At the vdW-DF2 level, AuPtCa2 (space group Amm2) (uniaxially strained by +2.4% along [100]) (remark: doubtful) shows a ΔE vs. the undeformed cell of 1.838 meV/atom.

According to r2SCAN, ZnNi2Sc2 (space group Immm) (ε_biax = -2.25% in the (010) plane) has an electronic DOS in a window of about ±0.2 eV centered on the Fermi energy of 0.615 states/eV per atom, a ΔE vs. the undeformed cell of 10.53 meV/atom and a direction-averaged in-plane stress σ_ip (positive for tension) of -4.611 GPa.

According to r2SCAN, CuCs2Te2 (space group C2/m) (remark: doubtful: it includes the strain energy of another functional's geometry) has an E_form of -0.77 eV per atom.

At the PET-OMAD-S (machine-learned potential) level, PtRh2Y3 (space group P4/mmm) shows a C44 of 38.69 GPa, a Poisson's ratio (Hill) of 0.361, a polycrystalline longitudinal elastic wave velocity v_l of 4.092 km s⁻¹, a transverse wave speed c_T in a polycrystalline solid of 1.909 km s⁻¹ and a Debye characteristic temperature from elastic data of 236.9 K.

In the lab, unstrained BeSe (adamantine, F-43m) shows a band gap of 4.3 eV (300 K). At the HSE06 level, zinc-blende beryllium selenide (ε_biax = -2% in the (111) plane) shows a calculated E_g of 3.32 eV.

According to r2SCAN, In5AlAs2P4 (space group P1) (-0.5% biaxial strain in the (010) plane) has a calculated E_g of 1.18 eV.

At the r2SCAN level, Ir2Ru3Si5 (space group C2/m) (in the unit cell of Co3Ir2Si5) shows an electronic DOS in a window of about ±0.2 eV centered on the Fermi energy of 0.315 states/eV per atom.

At the r2SCAN level, Zr2HfN (space group Cmmm) shows an electronic DOS in a window of about ±0.2 eV centered on the Fermi energy of 0.477 states/eV per atom and a mean magnitude of the group velocity on the Fermi surface of 4.277 10⁵ m/s.

According to r2SCAN, GaMnPd2 (space group Fm-3m) has a total magnetic moment per atom of 1.09 Bohr magnetons per atom.

Experimentally, LuVO4 (I41/amd) has an optical gap of 3.76 eV (at an unstated temperature, by optical absorption, on a single crystal). According to PBEsol, scheelite lutetium vanadate (sheared by +2.25% between the [001] and [100] axes) has a calculated lowest direct band-gap energy E_dir of 2.500 eV.

At the MACE-MPA-0 (machine-learned potential) level, SnNi2PtSc4 (space group R-3m) shows a C44 of 16.85 GPa, a Poisson's ratio (Hill) of 0.400, a polycrystalline longitudinal elastic wave velocity v_l of 4.122 km s⁻¹, a transverse wave speed c_T in a polycrystalline solid of 1.684 km s⁻¹ and a Debye characteristic temperature from elastic data of 216.1 K.

At the r2SCAN level, ZnHg3Cd2S6 (space group Cm) shows an orientationally averaged effective hole mass (harmonic average) of 0.252 mₑ.

At the SOGGA11 level, Cu4ZnSn (space group P-1) shows a calculated E_g of 0.00 eV.

At the r2SCAN level, Co6SiSb (space group P4/mmm) shows an electronic DOS in a window of about ±0.2 eV centered on the Fermi energy of 0.960 states/eV per atom, an electron spin polarization in an energy window around E_F of -71.03 % and a maximum local spin moment of 1.822 μ_B.

Measurements on Bi2O3 (α (bismite), P21/c) find a refractive index of 2.42 (at 589 nm). According to GW (G0W0 from r2SCAN), epsilon-bismuth sesquioxide has an absorption edge at α = 10 μm⁻¹ of 4.126 eV, an optical reflectivity at a wavelength of 589 nm of 15.85 %, a 589 nm refractive index of 2.323, an extinction coefficient k at 589 nm of 0.000, a 193 nm refractive index of 2.462 and an extinction coefficient k at 193 nm of 1.533.

Measurements on C6Al2Cl10N2S4 (P-1) at ambient pressure find a volume of 22.63 Å³/atom (293 K, diffraction). At the HSE06+D3(BJ) level, C6Al2Cl10N2S4 (space group P-1) (external pressure of 2 GPa) shows a V/N of 19.3 Å³/atom.

At the r2SCAN level, W2CrSe4Te2 (space group P3m1) (at 6 GPa) shows a calculated lowest direct band-gap energy E_dir of 0.812 eV.

At the r2SCAN level, HfTi2N3 (space group C2/m) (+1% biaxial strain in the (010) plane, other dimensions held) shows an electronic DOS in a window of about ±0.4 eV centered on the Fermi energy of 0.392 states/eV per atom, a ΔE vs. the undeformed cell of 3.978 meV/atom and a direction-averaged in-plane stress σ_ip (positive for tension) of 6.363 GPa.

At the PBEsol+D3(BJ) level, GaInZnSe3Te (space group P1) shows an electron band mass of 0.13 mₑ.

At the MACE-MPA-0 (machine-learned potential) level, MgAlInHfO6 (space group R3) shows a C44 of 69.30 GPa, a Poisson's ratio (Hill) of 0.296, a polycrystalline longitudinal elastic wave velocity v_l of 6.508 km s⁻¹, a transverse wave speed c_T in a polycrystalline solid of 3.501 km s⁻¹ and a Debye characteristic temperature from elastic data of 518.1 K.

In experiments on unstrained Cr (bcc, Im-3m), the band gap is 0 eV (a metal, no gap). At the MS2 level, Cr (space group Im-3m) (+2.25% shear strain between [001] and [110]) shows a calculated E_g of 0.00 eV.

At the r2SCAN level, RhCo3Ag3Cu (space group P-4m2) (-2.25% biaxial strain in the (110) plane, other dimensions held) shows a total magnetic moment per atom of 0.83 Bohr magnetons per atom.

According to r2SCAN, Y6Ga3O2 (space group I4/mmm) has a mass per unit volume of 5.221 g/cm^3, a mean nearest-neighbour (NN) spacing of 2.505 Å, a lattice parameter a of 4.617 Å, a cell length c of 23.11 Å and an average distance from the Ga site to the atoms in its nearest-neighbour shell of 3.126 Å.

At the EAM (force field) level, Mo3Ti4 (space group C2/m) shows a V/N of 16.8 Å³/atom.